Compound  Space group  Case  Functional  Result  expt.
NaAgBr2  P3m1  -  r2SCAN meta-GGA  atomic volume 25 Å³/atom  -
V2S5  Cmmm  started as Cmmm  DFT-LDA  formation energy per atom -0.6 eV atom⁻¹  -
ordered BaPd2P0.5As1.5  P4mm, no. 99  (110) in-plane biaxial strain of +2%  DFT (PBE)  atomic volume 23 Å³/atom  -
WMoS2Se2  Pm  -  PBE+D3(BJ)  theoretical band-gap energy 0.8 eV  WMoS2Se2 (alloy, P63/mmc): optical gap = 1.74 eV (nanostructure, UV-Vis absorbance)
NiAg3  Pm-3m, no. 221  same cell size and shape as PtAg3  DFT (PBEsol)  net magnetization 0.0 μB/atom  -
Co2PtPd3Ni6  Pmm2  -  EAM (force field)  bulk modulus 177 GPa  -
La2Mn2SiO7  P2_12_12, no. 18  -  PBE+U  maximum atom-resolved spin moment 4.500 μB  -
ordered Ga0.25Al0.75As  P-4m2, no. 115  -  r2SCAN+D3(BJ)  theoretical band-gap energy 1.8 eV  Ga0.25Al0.75As (alloy, F-43m): band gap = 2.0 eV (300 K, indirect, Schottky barrier photoresponse)
Lu2Ni12P7  P-6, no. 174  -  DFT (PBEsol)  lattice constant a 8.914 Å; c-axis length 3.607 Å; D_calc 8.502 g/cm3; mean nearest-neighbour (NN) spacing 2.260 Å; minimum first-shell distance around Lu 2.804 Å; maximum first-shell Lu–neighbour separation r_max 3.160 Å  -
InGa2As3  P6_3mc, no. 186  -  DFT (PBE)  theoretical band-gap energy 0.0 eV  -
lanthanum scandate  P-3m1, no. 164  -  GW (G0W0@PBE)  theoretical band-gap energy 4.9 eV  LaScO3 (Pnma): band gap = 6.0 eV (onset of optical conductivity)
SiIn  I-4m2  -  PET-OMat-S (machine-learned potential)  atomic volume 22 Å³/atom  -